{"formula": "demicheleite-(I) (bismuth sulfoiodide)", "xc": "r2SCAN+D4", "mean atomic volume [Å³ per atom]": 31.4, "experiment": "volume 29.62 Å³/atom (diffraction)"}
{"formula": "Zr3PO", "sg": "No. 146", "case": "R3 order with 62% unlike pairs", "xc": "SevenNet-l3i5 (machine-learned potential)", "mean atomic volume [Å³ per atom]": 17.7}
{"formula": "Ti2SiGeO8", "sg": "No. 119", "xc": "MACE-MPA-0+D3(BJ) (machine-learned potential)", "mean atomic volume [Å³ per atom]": 10.2}
{"formula": "Cu2MgCl4", "sg": "Aem2", "case": "at 1.5 GPa", "xc": "GFN1-xTB (tight binding)", "mean atomic volume [Å³ per atom]": 21.2}
{"formula": "Cu2FeAlO4", "sg": "No. 164", "case": "+2% biaxial strain in the (10-10) plane", "xc": "PET-OMat-S (machine-learned potential)", "mean atomic volume [Å³ per atom]": 10.8}
{"formula": "LaRu3B2", "sg": "No. 191", "xc": "MS-B86bl", "mean atomic volume [Å³ per atom]": 13.5, "experiment": "volume 13.63 Å³/atom (diffraction)"}
{"formula": "C24H12B2N4S4", "sg": "No. 2", "case": "at 1.5 GPa", "xc": "r2SCAN+D3(BJ)", "mean atomic volume [Å³ per atom]": 11.0, "experiment": "C24H12B2N4S4 (P-1) at ambient pressure: volume 12.65 Å³/atom (173 K, diffraction)"}
{"formula": "cubic barium disilicide", "case": "at 3 GPa", "xc": "r2SCAN", "mean atomic volume [Å³ per atom]": 24.3, "experiment": "BaSi2 (P-3m1) at ambient pressure: volume 25.20 Å³/atom (diffraction)"}
{"formula": "Mo2ReSSe5", "sg": "No. 8", "case": "at 4 GPa", "xc": "r2SCAN+D3(BJ)", "mean atomic volume [Å³ per atom]": 18.5}
{"formula": "LaWO4", "sg": "No. 15", "xc": "MACE-MPA-0 (machine-learned potential)", "mean atomic volume [Å³ per atom]": 14.1}
{"formula": "SiGe3", "sg": "No. 156", "case": "-1.5% biaxial strain in the (0001) plane", "xc": "PBEsol", "mean atomic volume [Å³ per atom]": 21.4}
{"formula": "Mg2Hg3Zn2S7", "sg": "R3m", "xc": "HSE06", "mean atomic volume [Å³ per atom]": 23.3}
{"formula": "LaSO", "sg": "No. 64", "case": "-3.6% biaxial strain in the (010) plane", "xc": "r2SCAN", "mean atomic volume [Å³ per atom]": 18.6, "experiment": "unstrained LaSO (Cmce): volume 19.43 Å³/atom (diffraction)"}
{"formula": "C3H6CrN2O6", "sg": "No. 11", "xc": "r2SCAN+rVV10", "mean atomic volume [Å³ per atom]": 9.9}
{"formula": "Ca2Rh3Zn", "sg": "R-3m", "case": "+2% uniaxial strain along [0001]", "xc": "SOGGA", "mean atomic volume [Å³ per atom]": 17.4}
{"formula": "HZnOF", "sg": "No. 31", "xc": "HSE06", "mean atomic volume [Å³ per atom]": 9.2, "experiment": "HZnOF (Pnma): volume 9.38 Å³/atom (diffraction)"}
{"formula": "Na2AuCoO4", "sg": "No. 6", "case": "-1% biaxial strain in the (100) plane", "xc": "PBEsol", "mean atomic volume [Å³ per atom]": 13.7}
{"formula": "VTi2Si2C5", "sg": "No. 156", "xc": "MACE-MPA-0 (machine-learned potential)", "mean atomic volume [Å³ per atom]": 11.7}
{"formula": "PbSiP2", "sg": "No. 122", "xc": "PET-OMat-S (machine-learned potential)", "mean atomic volume [Å³ per atom]": 23.2}
{"formula": "In2Al4N5As", "sg": "No. 156", "xc": "PET-OMat-S (machine-learned potential)", "mean atomic volume [Å³ per atom]": 14.1}
{"formula": "La8P3NS3", "sg": "No. 166", "case": "+1% biaxial strain in the (10-10) plane", "xc": "PBEsol", "mean atomic volume [Å³ per atom]": 26.7}
{"formula": "Cs2RhCl5", "sg": "No. 123", "xc": "r2SCAN", "mean atomic volume [Å³ per atom]": 33.2}
{"formula": "Hf3Rh", "sg": "Pm-3n", "xc": "r2SCAN", "mean atomic volume [Å³ per atom]": 19.2}
{"formula": "Ge2Sn2STe3", "sg": "No. 47", "xc": "r2SCAN", "mean atomic volume [Å³ per atom]": 27.6}